Computed values

1. TiSi2O6 (#21): PBE0 calculated energy band gap 6.57 eV
2. ordered Sr0.5Ca0.5Hf0.5Zr0.5O3 (#216), at 6 GPa: HSE06@PBE calculated energy band gap 5.45 eV
3. cubic potassium tantalate, +2% biaxial strain in the (001) plane: GGA-PBE calculated energy band gap 1.98 eV [measured: unstrained KTaO3 (Pm-3m): band gap = 3.6 eV (powder, diffuse reflectance absorption spectroscopy)]
4. zirconium silicate (ZrSiO4) (#216): HSE calculated energy band gap 6.39 eV [measured: ZrSiO4 (I41/amd): band gap = 7.1 eV (estimate from synchrotron-excited luminescence spectra)]
5. BeAl2CSi (#156), at 3 GPa: PW91 calculated energy band gap 0.00 eV
6. NbVW2Ge4Si4 (#47), +4.5% shear strain between [010] and [100]: GGA-PBEsol calculated energy band gap 0.00 eV
7. berlinite aluminum phosphate: DFT-LDA calculated energy band gap 5.39 eV [measured: AlPO4 (phase not stated): optical gap = 8.1 eV]
8. BaHg2Si2Se7 (#7), +2% biaxial strain in the (001) plane: GGA-PBE calculated energy band gap 1.06 eV
9. ordered Zn2Ge0.5Si0.5O4 (#82), +2% uniaxial strain along [110], other dimensions held: HSE03 calculated energy band gap 3.69 eV
10. α-LiFeO2-type lithium indium oxide, +3% biaxial strain in the (001) plane: HSE06@PBE calculated energy band gap 3.33 eV [measured: unstrained LiInO2 (tetragonal, I41/amd): band gap = 4.0 eV (powder, UV-vis diffuse reflectance)]
11. InGaPSb (Pmm2), +2.4% biaxial strain in the (100) plane: PBEsol+D3(BJ) calculated energy band gap 0.00 eV
12. TaAsBr (#160), at 1 GPa: PBE+D3(BJ) calculated energy band gap 0.00 eV
13. GeBiSbS4 (#160): rVV10 calculated energy band gap 0.24 eV
14. ordered Sn2.5Ge0.5C2 (#160), +1.5% biaxial strain in the (0001) plane, other dimensions held: rev-vdW-DF2 calculated energy band gap 0.00 eV
15. ordered W0.5Mo0.5SSe (#187), -0.5% uniaxial strain along [1-100]: HSE06@PBE calculated energy band gap 1.05 eV [measured: W0.5Mo0.5SSe (alloy, P63/mmc): optical gap = 1.74 eV (nanostructure, UV-Vis absorbance)]
16. Cu2HOI (#62): B3LYP calculated energy band gap 2.68 eV